Computed values

Within DFT-PBE, HfSiO4 (space group R-3m) (+0.75% biaxial strain in the (0001) plane) is found to have a unit-cell parameter a of 5.887 Å, a lattice parameter c of 28.14 Å, a ρ of 3.192 g/cm3, a mean nearest-neighbour distance of 1.709 Å, a minimum first-shell distance around O of 1.623 Å and a longest O–X distance (X = first-shell neighbor) of 1.940 Å. When unstrained HfSiO4 (hafnon, zircon type, I41/amd) is measured, the density is 7 g/cm³.

Within DFT (LDA), α-Pt2Si (+0.5% uniaxial strain parallel to [001]) is found to have a calculated bandgap of 0.00 eV.

wurtzite InN (space group P63mc, #186) (+1.5% uniaxial strain parallel to [1-100]) was studied in vdW-DF-cx, where its volume per atom equals 15.7 Å3/atom. Measurements on unstrained InN (P63mc) find a volume of 15.39 Å³/atom (diffraction).

HfZr2NbO8 (space group I-4) (-2% uniaxial strain along [001]) was studied in DFT-PBE, where its unit-cell parameter a equals 5.113 Å, its lattice parameter c equals 10.28 Å, its ρ equals 7.194 g/cm3, its mean nearest-neighbour distance equals 2.040 Å, its minimum first-shell distance around Nb equals 1.983 Å and its longest Nb–X distance (X = first-shell neighbor) equals 1.983 Å.

barium hafnium titanium oxide (Ba3HfTi2O9) (space group Amm2, #38) (+2% uniaxial strain parallel to [001]) was studied in DFT-PBEsol (remark: doubtful), where its directionally averaged hole effective mass (harmonic mean) equals 1.591 mₑ.

molybdenum phosphide (MoP) (space group P63/mmc, #194) was studied in PET-OMat-S (machine-learned potential), where its volume per atom equals 14.5 Å3/atom. Measurements on MoP (P-6m2) find a volume of 14.35 Å³/atom (diffraction).

Within DFT-r2SCAN, rocksalt ScN (space group Fm-3m, #225) is found to have a bulk modulus B0 of 214 GPa. In experiments on it, the bulk modulus is 221 GPa (powder, synchrotron XRD in a diamond anvil cell to 53.9 GPa).

Within DFT-PBEsol, mullite-type Bi2Al4O9 is found to have a unit-cell parameter a of 7.693 Å, a b-axis length of 8.151 Å, a lattice parameter c of 5.709 Å, a ρ of 6.215 g/cm3, a mean nearest-neighbour distance of 1.858 Å and a minimum first-shell distance around O of 1.746 Å. Experiment gives it a = 7.72, b = 8.108, c = 5.703 Å (rotating-crystal X-ray diffraction, on the paper's own axes) and a density of 6.12 g/cm³.

CsSr2AsI2 (space group P-6m2, #187) was studied in DFT-PBE (remark: doubtful: it includes the strain energy of another functional's geometry), where its ΔEf equals -1.43 eV atom⁻¹.

body-centered cubic Mo was studied in revPBE, where its bulk modulus B0 equals 258 GPa. Measurements on Mo (Im-3m) find a bulk modulus of 273 GPa (bcc, powder, 300 K, synchrotron XRD in diamond anvil cell).

lanthanum scandium sulfide (LaScS3) (space group Pnma, #62) (-0.75% isotropic strain within the (010) plane) was studied in DFT-PBEsol, where its directionally averaged hole effective mass (harmonic mean) equals 0.422 mₑ, its strain energy per atom equals 1.220 meV/atom and its mean in-plane normal stress in the tension-positive convention equals -1.106 GPa.

Within PBE0@PBE, In2O2ClBr (space group Pmm2, #25) (under +0.75% shear between [100] and [001]) is found to have a calculated bandgap of 3.88 eV.